(NH4)2RuCl6 (space group I4/mmm) / r²SCAN+rVV10 / volume 13 A^3/atom
Tb3Ga2 (space group I4/mcm, tetragonal) / DFT-r2SCAN (remark: 4f moments left out) / largest atom-resolved magnetic moment 0.07 μ_B / magnetic polarization J 0.02 T / abs((N_↑ − N_↓)/(N_↑ + N_↓)) at EF 0.0 %
Cs3As2Br9 (space group P-3m1, trigonal) / r²SCAN+rVV10 / magnetic moment per atom 0.0 Bohr magnetons per atom
NaCuS (space group P63/mmc, hexagonal) / DFT-r2SCAN / clamped-ion permittivity ε∞ computed with the r2SCAN functional 6.25
TaW2BP2 (space group Amm2, orthorhombic) / DFT-PBE / density 12.70 g/cm3 / energy above the lowest-energy combination of other phases 62 meV atom⁻¹ / E_coh 6.88 eV per atom / Fermi-level density of states 0.36 per eV per atom
MnFe2P6 (space group Pnnm, orthorhombic) / DFT-PBE / formation energy per atom -0.5 eV per atom
CoNiSiP (space group P4/nmm) / DFT-r2SCAN / magnetic moment per atom 0.0 Bohr magnetons per atom
B2O3-II / DFT-HSE06 / calculated band gap 10.7 eV; vs expt.: B2O3 (amorphous): optical gap = 7.2 eV
CaOs2Ge2 (space group I4/mmm) / DFT-r2SCAN / magnetic moment per atom 0.0 Bohr magnetons per atom
ZnIn2Te4 (space group R3m, rhombohedral) / r²SCAN+rVV10 / formation energy per atom -0.4 eV per atom
Li2CuP (space group P63/mmc, hexagonal) / DFT-PBE / volume 14 A^3/atom; vs expt.: volume = 13.67 Å³/atom (150 K, diffraction)
V2W (space group P-3m1, trigonal) / DFT-r2SCAN / density 11.18 g/cm3 / energy above the lowest-energy combination of other phases -8 meV atom⁻¹ / E_coh 5.83 eV per atom / Fermi-level density of states 1.12 per eV per atom
ordered Au2Se0.5S0.5 (space group P-43m, cubic) / r²SCAN+D4 / volume 26 A^3/atom
Cu3Ti3S8 (space group R-3m) / DFT-PBEsol / density 4.11 g/cm3 / Fermi-level density of states 0.43 per eV per atom
MoCrReB6 (space group P3m1, trigonal) / DFT-r2SCAN / density 8.50 g/cm3 / energy above the lowest-energy combination of other phases 17 meV atom⁻¹ / E_coh 6.38 eV per atom / Fermi-level density of states 0.28 per eV per atom
Ge(SeO3)2 (space group Pa-3) / DFT-r2SCAN / calculated direct band gap 4.00 eV; vs expt.: Ge(SeO3)2 (P21/c): band gap = 5.27 eV (powder, optical diffuse reflectance)
PtSc2TcO6 (space group Cmmm, orthorhombic) / DFT-r2SCAN / largest atom-resolved magnetic moment 0.65 μ_B / magnetic polarization J 0.00 T / energy gain of the FM state over the most stable alternative spin configuration -3 meV per magnetic atom
TaPd (space group P4/nmm, tetragonal) / DFT-PBE / magnetic moment per atom 0.0 Bohr magnetons per atom
HfBrCl2 (space group Amm2, orthorhombic) / DFT-HSE06 / calculated direct band gap 0.79 eV
AcMgAgP2 (space group P3m1, trigonal) / DFT-r2SCAN / magnetic moment per atom 0.0 Bohr magnetons per atom
BeCO3 (space group I-4, tetragonal) / DFT-HSE06 / calculated band gap 7.8 eV
calcite (CaCO3) / DFT-HSE06 / calculated band gap 7.1 eV
HfVF8 (space group Cccm) / r²SCAN+rVV10 / volume 13 A^3/atom
Li3Ni8B6 (space group C222, orthorhombic) / DFT-PBE / formation energy per atom -0.3 eV per atom